Computed values

hafnium titanium zinc nitride (HfTiZnN) (space group P2/m, monoclinic), 1/1 SL
functional: PET-OMAD-S (machine-learned potential)
E_form: -1.1 eV/atom

Ti2ON (space group P-62m, hexagonal), 2/2 SL
functional: SevenNet-l3i5 (machine-learned potential)
E_form: -2.0 eV/atom

ScTiAu2 (space group Pmm2), 3 + 3 superlattice
functional: SevenNet-l3i5 (machine-learned potential)
E_form: -0.6 eV/atom

intermetallic Pd2AgGa (space group P4/mmm, tetragonal)
functional: RPA@r2SCAN
E_form: -0.5 eV/atom

intermetallic Ti6ZnSn (space group P4/mmm, tetragonal), 1/1 SL
functional: MACE-MPA-0 (machine-learned potential)
E_form: -0.2 eV/atom

intermetallic TaNi3Ga2 (space group P4/mmm, tetragonal)
functional: r²SCAN
E_form: -0.3 eV/atom

post-perovskite NaZnF3 (space group Cmcm)
functional: r²SCAN
remark: doubtful: it includes the strain energy of another functional's geometry
E_form: -2.7 eV/atom
expt.: NaZnF3 (Pnma): formation enthalpy = -1341 kJ/mol (powder, 298 K, quantitative DTA of the reaction NaF + ZnF2)

Cr2CN (space group P-6m2, hexagonal), 1/1 SL
functional: r²SCAN
E_form: -0.2 eV/atom

vanadium molybdenum boride (VMoB3) (space group Amm2, orthorhombic), 1/1 SL
functional: SOGGA
E_form: -0.7 eV/atom

Hf2Fe3As2 (space group R3m)
functional: HSE
E_form: -0.1 eV/atom

iron cobalt silicide (FeCoSi) (space group Pnma, orthorhombic)
functional: PET-OMat-S (machine-learned potential)
E_form: -0.4 eV/atom

aluminum boride (AlB2) (space group P6/mmm, hexagonal)
functional: GGA-PBEsol
E_form: -0.1 eV/atom
expt.: formation enthalpy = -16 kcal/mol (298 K)

barium lead titanium sulfide (BaPbTi2S6) (space group P4/mmm, tetragonal), 2/2 SL
functional: r²SCAN
E_form: -1.4 eV/atom

intermetallic Ta4Mn3Fe (space group Pmmm, orthorhombic)
functional: r²SCAN
remark: doubtful: it includes the strain energy of another functional's geometry
E_form: -0.1 eV/atom

MnCu2Ag2ZnAl2 (space group P4/mmm, tetragonal), 2/2 SL
functional: GGA-PBEsol
E_form: -0.1 eV/atom

A-Gd2O3
functional: r²SCAN
E_form: -3.7 eV/atom
expt.: Gd2O3 (Ia-3): formation enthalpy = -434 kcal/mol, or -3.76 eV/atom

In2SeS (space group Pmn21), 2 + 2 superlattice
functional: HSE
remark: doubtful: it includes the strain energy of another functional's geometry
E_form: -0.6 eV/atom

vanadium molybdenum carbide (VMoC2) (space group P3m1, trigonal), 4/4 SL
functional: LDA
remark: doubtful: it includes the strain energy of another functional's geometry
E_form: -0.2 eV/atom

intermetallic Ti2Fe4AlGa (space group P4/mmm, tetragonal), 1/1 SL
functional: LDA
remark: doubtful: it includes the strain energy of another functional's geometry
E_form: -0.4 eV/atom

AlB2-type WB2
functional: LDA
remark: doubtful: it includes the strain energy of another functional's geometry
E_form: -0.1 eV/atom

CuAl4 (space group C2/m)
functional: LDA
remark: doubtful: it includes the strain energy of another functional's geometry
E_form: 0.0 eV/atom

Sn2CdGeSeSTe2 (space group Pm, monoclinic), 1/1 SL
functional: HSE
remark: doubtful: it includes the strain energy of another functional's geometry
E_form: -0.3 eV/atom

intermetallic HfIn3 (space group I4/mmm, tetragonal)
functional: r²SCAN
E_form: -0.2 eV/atom

Sr2AlInSn3 (space group Cm), 1 + 1 superlattice
functional: rMS-RPBEl
remark: doubtful: it includes the strain energy of another functional's geometry
E_form: -0.4 eV/atom